DFT results

When BiInO3 (space group R3c) is calculated with r2SCANh, the average volume per atom is 14 Å³ per atom. Measurements on BiInO3 (Pna21) find a volume of 13.99 Å³/atom (diffraction).